Computed values

At the r²SCAN level, columbite-type magnesium metavanadate shows a lattice thermal conductivity along a at 300 K by the Boltzmann equation in r2SCAN of 4.39 W/(m K), a lattice thermal conductivity along b at 300 K by the Boltzmann equation in r2SCAN of 3.70 W/(m K), a lattice thermal conductivity along c at 300 K by the Boltzmann equation in r2SCAN of 7.05 W/(m K), a free path beyond which half of the heat is carried at 300 K by the Boltzmann equation in r2SCAN of 18.7 nm, a mean lattice thermal conductivity with one isotope of each element at 300 K by the Boltzmann equation in r2SCAN of 5.10 W/(m K) and a share of the heat-carrying phonons' scattering that is by four-phonon collisions at 300 K by the Boltzmann equation in r2SCAN of 5.0 %.
According to HSE06, NaHgF3 (space group Pnma) has a calculated band gap of 2.89 eV.
According to r2SCAN with the coupling to phonons, Ca2Ru5Ga9 (space group #139) has a Sommerfeld coefficient γ in r2SCAN, with any correction for spin-orbit coupling of 10.71 mJ/(mol K²).
According to Boltzmann equation in the hybrid HSE06, chalcopyrite magnesium silicon arsenide has a share of the lattice thermal conductivity that is tunnelling between modes in HSE06 at 300 K of 0.63 %, a ratio of the best direction's lattice thermal conductivity to the worst's at 300 K by the Boltzmann equation in HSE06 of 1.00, a lattice thermal conductivity in its worst direction at 300 K by the Boltzmann equation in HSE06 of 19.94 W/(m K), a mean width of the phonons, as a share of their frequency, in HSE06 at 300 K of 0.5 % and a mean lattice thermal conductivity at 300 K by the Boltzmann equation in HSE06 of 19.97 W/(m K).
At the r2SCAN+rVV10 level, the (210) face of Mg2Cd2Te3Se (space group #5) shows a surface energy of 0.45 J/m2.
At the HSE06 level, ammonium bromide phase IV shows a calculated band gap of 5.44 eV.
At the r2SCAN+rVV10 level, La3CuGeSe7 (space group #173) shows a magnetic moment of 0.00 μB/atom.
According to r²SCAN, La2SbO (space group #129) has a phonon-limited resistivity at 300 K along the best direction in r2SCAN of 32.69 μΩ cm.
At the r²SCAN level, orthorhombic indium orthovanadate shows a calculated band gap of 3.60 eV.
At the r²SCAN level, Cu2ZnGeTe4 (space group #82) shows a bulk modulus of 54 GPa.
According to r²SCAN, Nb8Os (space group I4/mmm) has a magnetic moment of 0.00 μB/atom.
At the r2SCAN+rVV10 level, ZnGaPS (space group #160) shows a calculated least direct gap of 2.36 eV.
According to r2SCAN with the coupling to phonons, Cu3SiS4 (space group #121) has a Sommerfeld coefficient γ in r2SCAN, with any correction for spin-orbit coupling of 24.32 mJ/(mol K²).
According to r²SCAN, MgAl2Si2 (space group P-3m1) has a width of the hyperbolic range of photon energy of 0.00 eV, a chroma C* of 7, a lightness L* of 79, a redness a* of -3, a yellowness b* of -6 and a least plasma energy over polarisations of 1.95 eV.
At the HSE06 level, Ag2CrO2 (space group #164) shows a density of 7.56 g/cm³ and an energy above competing phases of 41 meV/atom.
According to strained cells' stresses (r2SCAN+rVV10), Mg2HgS3 (space group #36) (temperature: 600, bands: hse06, carriers: electrons, doping: 19) has a longitudinal modulus, as AMSET was given it of 84 GPa.
At the HSE06 level, ordered Mg0.5Cd0.5O (space group #166) shows a volume of 11.2 Å³/atom.
At the r²SCAN level, ScZr3N4 (space group #221) shows a spread of the superconducting gap over the Fermi surface in r2SCAN, with any correction for spin-orbit coupling of 58 %, a London penetration depth without defects in r2SCAN, with any correction for spin-orbit coupling of 32 nm, a coherence length without defects in r2SCAN, with any correction for spin-orbit coupling of 150 nm, a product of λ and the phonons' mean square energy in r2SCAN, with any correction for spin-orbit coupling of 1085 meV² and a logarithmic mean energy of the phonons that couple of 34.7 meV.
According to r2SCAN+rVV10, CdGe2O5 (space group #2) has a largest acousto-optic figure of merit for longitudinal sound of 1.38 10⁻¹⁵ s³/kg, a largest Brillouin figure n⁷p²/ρv of 43.5 10⁻⁹ m² s/kg, a change of the mean refractive index with pressure of -0.96 10⁻³ per GPa and a largest stress-optic coefficient of 5.99 per TPa.
As measured, InGeTe3 (R-3) has a thermal conductivity of 1.083 W/(m K) (polycrystal, 300 K, less the electrons' part, total conductivity less the Wiedemann-Franz electronic part). At the Boltzmann equation in r2SCAN+rVV10 level, InGeTe3 (space group #148) (temperature: 300) shows a mean lattice thermal conductivity at 300 K by the Boltzmann equation in r2SCAN of 1.75 W/(m K), a lattice thermal conductivity in its worst direction at 300 K by the Boltzmann equation in r2SCAN of 0.71 W/(m K), a ratio of the best direction's lattice thermal conductivity to the worst's at 300 K by the Boltzmann equation in r2SCAN of 3.21, a mean width of the phonons, as a share of their frequency, at 300 K by the Boltzmann equation in r2SCAN of 2.63 % and a share of the lattice thermal conductivity that is tunnelling between modes at 300 K by the Boltzmann equation in r2SCAN of 5.79 %.
According to r²SCAN, the (01-18) face of Fe3Co4Si (space group #166) has a surface energy of 2.47 J/m2.
Measurements on Sr2YTaO6 (P21/c) find an optical gap of 4.7 eV (at room temperature, from the onset of optical absorption) and a band gap of 4.7 eV (powder, diffuse reflectance). According to HSE06, Sr2YTaO6 (space group P21/c) has a calculated least direct gap of 5.53 eV and a calculated band gap with spin-orbit coupling of 5.46 eV.
According to HSE06 with spin-orbit coupling where it matters, averaged at 300 K, ethanedinitrile (space group #61) has a mean hole mass in HSE06 of 3.69 mₑ.
At the Ziman's formula (on r2SCAN's electron-phonon coupling, with PBEsol's spin-orbit correction) level, YThN2 (space group #166) shows a rise of the phonon-limited resistivity with temperature at 300 K in r2SCAN, with any correction for spin-orbit coupling of 0.405 % per K.
In experiments on RuGe (P213), the band gap is 0.15 eV (B20 cubic, ceramic, electrical resistivity). At the QSGW with the vertex level, B20 RuGe (space group P213) shows a band gap by QSGW with the vertex of 0.24 eV and a least direct gap by QSGW with the vertex of 0.37 eV.
At the r2SCAN+rVV10 level, Na2PdH2 (space group I4/mmm) shows a bulk modulus of 32 GPa.
At the r²SCAN level, the (101) face of gallium orthophosphate (space group #20) (remark: perhaps lowered by a distortion) shows a surface energy of 0.94 J/m2.
At the r2SCAN+rVV10 level, the (001) surface of Y2O2(O2) (space group C2/m) shows a surface energy of 1.22 J/m2.
According to HSE06, Cs2SiSe4 (space group C2/m) has a calculated least direct gap of 2.97 eV.
Measurements on Tb (P63/mmc) find a work function of 3.15 eV (polycrystal). At the r2SCAN+rVV10 level, the (10-14) face of terbium metal (space group #166) shows a work function of 3.28 eV.
According to r2SCAN+rVV10, from the Fermi surface, BiIn2Te3 (space group #71) has a mean plasma frequency of 4.30 eV.
According to HSE06, ordered Mg0.25Zn0.75S (space group #215) has a lattice thermal conductivity along a at 300 K by the Boltzmann equation in HSE06 of 18.59 W/(m K), a lattice thermal conductivity along b at 300 K by the Boltzmann equation in HSE06 of 18.59 W/(m K), a lattice thermal conductivity along c at 300 K by the Boltzmann equation in HSE06 of 18.59 W/(m K), a free path beyond which half of the heat is carried at 300 K by the Boltzmann equation in HSE06 of 243.4 nm, a mean lattice thermal conductivity with one isotope of each element at 300 K by the Boltzmann equation in HSE06 of 19.26 W/(m K) and a share of the heat-carrying phonons' scattering that is by four-phonon collisions at 300 K by the Boltzmann equation in HSE06 of 10.2 %.